PBEsol predicts that Se1 Sn2 Te3 Zn2 (Cm, No. 8) has a mean distance from the Zn site to its 6 nearest neighbours of 2.964 Å. r2SCAN+SOC gives Mo1 Pd8 (I4/mmm, No. 139) (+1.5% biaxial strain in the (001) plane) (remark: doubtful: the average over energy may be far from the value at the Fermi level itself, and can even change the other way) a density of states within about 0.2 eV of the Fermi level of 0.799 states/eV per atom. MACE-MPA-0 (machine-learned potential) predicts that B35 FeGe (+1.6% uniaxial strain along [11-20]) has a volume of 14.3 Å³/atom. Experimentally, unstrained FeGe (P213) has a volume of 12.89 Å³/atom (diffraction). rev-vdW-DF2 gives SnGeS2Se2 (Cm) (+1% biaxial strain in the (100) plane) a hole mass (harmonic mean over directions) of 0.724 m_e, an energy relative to the unstrained cell of 1.803 meV/atom and a mean in-plane stress, positive in tension of 1.289 GPa. r²SCAN predicts that Al12 Co1 Ni1 (P-1, No. 2) (+1.2% uniaxial strain along [001]) has a calculated band gap of 0.00 eV. AM05 predicts that Mo7 Nb1 (P4/mmm, No. 123) has a calculated band gap of 0.00 eV. PBEsol predicts that Au1 Na1 Se2 Te1 (C2/c, No. 15) (remark: without LO-TO splitting) has a highest zone-center phonon frequency of 233 cm-1. vdW-DF2 predicts that Al1 Cu1 Ga1 Pt1 (F-43m, No. 216) (remark: doubtful: it includes the strain energy of another functional's geometry) has a formation energy of -0.20 eV/atom. r²SCAN gives Cd5 Hg2 Se7 (R3m, No. 160) a density of 6.173 g/cm³, a mean distance to the nearest neighbour of 2.662 Å, a lattice constant a of 4.354 Å, a lattice constant c of 74.52 Å and a mean distance from the Se site to its 4 nearest neighbours of 2.665 Å. PBEsol predicts that Hf1 Ni3 Pt3 Ti1 (Fmmm, No. 69) (at 1.5 GPa) has a volume of 13.6 Å³/atom. rev-vdW-DF2 gives Al1 Cu1 O5 Sc2 (P3m1, No. 156) a formation energy of -2.74 eV/atom. r²SCAN gives La3Li2Sn2 (Immm) (on the lattice of La3Zn2Sn2) a mean distance to the nearest neighbour of 2.928 Å and a mean distance from the Li site to its 3 nearest neighbours of 2.639 Å.